Calculated properties

Q: What does PET-OMat-S (machine-learned potential) give for CeBrCl2 (No. 6)?
A: The shear modulus (Hill average) is 14.54 GPa, the Young's modulus (Hill average) is 37.18 GPa, the Poisson's ratio (Hill average) is 0.279, the longitudinal speed of sound in a polycrystal is 3.335 km/s, the transverse speed of sound in a polycrystal is 1.847 km/s and the elastic Debye temperature is 200.9 K.

Q: What does PET-MAD-S 1.6 (machine-learned potential) give for zinc-blende tin carbide?
A: The shear modulus (Hill average) is 85.02 GPa, the Young's modulus (Hill average) is 210.5 GPa, the elastic constant C11 is 202.8 GPa, the elastic constant C12 is 99.52 GPa and the elastic constant C44 is 118.8 GPa.

Q: What does r²SCAN give for ThFe2 (No. 227) (on the lattice of ThOs2) (remark: doubtful)?
A: The shear modulus (Hill average) is 41.33 GPa, the Young's modulus (Hill average) is 103.4 GPa, the elastic constant C11 is 117.9 GPa, the elastic constant C12 is 44.70 GPa, the elastic constant C44 is 44.82 GPa and the Poisson's ratio (Hill average) is 0.251.

Q: What does PET-OMAD-S (machine-learned potential) give for AgCuAl6 (No. 123)?
A: The shear modulus (Hill average) is 31.01 GPa, the Young's modulus (Hill average) is 83.29 GPa, the elastic constant C11 is 123.6 GPa, the elastic constant C12 is 70.38 GPa, the elastic constant C13 is 66.95 GPa and the elastic constant C33 is 140.9 GPa.

Task: estimate the GGA-PBE result for cubic SrHfO3 (Pm-3m).
Answer: shear modulus (Hill average) 98.41 GPa, Young's modulus (Hill average) 245.7 GPa, elastic constant C11 343.7 GPa, elastic constant C12 72.16 GPa and elastic constant C44 79.17 GPa
As measured, SrHfO3 (orthorhombic perovskite, Pnma) has a shear modulus of 87.9 GPa (ceramic, 298 K, 91% dense, ultrasonic pulse-echo). As measured, SrHfO3 (perovskite, Pnma) has a Young's modulus of 220 GPa (polycrystal, 91% dense).

Q: What does PET-MAD-S 1.6 (machine-learned potential) give for Heusler LiAg2Sn (Fm-3m)?
A: The shear modulus (Hill average) is 22.37 GPa, the Young's modulus (Hill average) is 60.12 GPa, the elastic constant C11 is 73.36 GPa, the elastic constant C12 is 59.34 GPa, the elastic constant C44 is 46.13 GPa and the Poisson's ratio (Hill average) is 0.344.

Task: estimate the MACE-MPA-0 (machine-learned potential) result for Zn5S4Se (No. 160).
Answer: shear modulus (Hill average) 30.10 GPa, Young's modulus (Hill average) 78.58 GPa, elastic constant C11 116.4 GPa, elastic constant C12 46.56 GPa, elastic constant C13 37.68 GPa and elastic constant C33 128.5 GPa

Task: estimate the LDA result for wurtzite indium nitride (No. 186) (remark: doubtful).
Answer: shear modulus (Hill average) 55.48 GPa, Young's modulus (Hill average) 147.5 GPa, elastic constant C11 225.2 GPa, elastic constant C12 115.6 GPa, elastic constant C13 94.69 GPa and elastic constant C33 239.5 GPa
Experimentally, it has a C12 of 104 GPa (wurtzite, 300 K). Experimentally, InN (P63mc) has a C11 of 225 GPa (film, grazing-incidence inelastic x-ray scattering), a C13 of 108 GPa (film, grazing-incidence inelastic x-ray scattering) and a C33 of 265 GPa (film, grazing-incidence inelastic x-ray scattering).

Q: What does GFN1-xTB (tight binding) give for Al2PAs (No. 31)?
A: The shear modulus (Hill average) is 33.41 GPa and the Young's modulus (Hill average) is 86.26 GPa.

Task: estimate the PET-OMat-S (machine-learned potential) result for Ge3Si3N8 (No. 166).
Answer: shear modulus (Hill average) 210.0 GPa, Young's modulus (Hill average) 494.9 GPa, elastic constant C11 573.7 GPa, elastic constant C12 128.5 GPa, elastic constant C13 71.40 GPa and elastic constant C33 620.1 GPa

Q: What does SevenNet-l3i5 (machine-learned potential) give for V2TaMoSi4 (No. 25) (remark: doubtful: it relaxed to a cell whose proportions differ from the given one's by over 8%)?
A: The shear modulus (Hill average) is 69.28 GPa and the Young's modulus (Hill average) is 184.6 GPa.

Q: What does GGA-PBEsol give for hydrophilite (calcium chloride) (remark: doubtful: the cell is unstable against strain in DFT)?
A: The shear modulus (Hill average) is 12.36 GPa, the Young's modulus (Hill average) is 31.15 GPa, the Poisson's ratio (Hill average) is 0.260, the longitudinal speed of sound in a polycrystal is 4.118 km/s, the transverse speed of sound in a polycrystal is 2.345 km/s and the elastic Debye temperature is 257.6 K.

Task: estimate the PET-OMAD-S (machine-learned potential) result for RbSrBr2I (No. 123).
Answer: shear modulus (Hill average) 7.01 GPa, Young's modulus (Hill average) 18.43 GPa, elastic constant C11 44.47 GPa, elastic constant C12 5.02 GPa, elastic constant C13 3.72 GPa and elastic constant C33 35.44 GPa

Task: estimate the PET-MAD-S 1.6 (machine-learned potential) result for La3Pt3Sb4 (No. 220).
Answer: shear modulus (Hill average) 31.12 GPa, Young's modulus (Hill average) 81.15 GPa, elastic constant C11 107.3 GPa, elastic constant C12 49.67 GPa, elastic constant C44 32.75 GPa and Poisson's ratio (Hill average) 0.304

Q: What does GGA-PBE give for GeSnO3 (No. 221) (on the lattice of GeTiO3)?
A: The shear modulus (Hill average) is 102.4 GPa, the Young's modulus (Hill average) is 270.1 GPa, the elastic constant C11 is 460.6 GPa, the elastic constant C12 is 142.3 GPa and the elastic constant C44 is 75.68 GPa.

Task: estimate the PET-OMAD-S (machine-learned potential) result for NbSiC2 (No. 156).
Answer: shear modulus (Hill average) 66.16 GPa, Young's modulus (Hill average) 178.6 GPa, elastic constant C11 324.4 GPa, elastic constant C12 111.6 GPa, elastic constant C13 135.4 GPa and elastic constant C33 377.2 GPa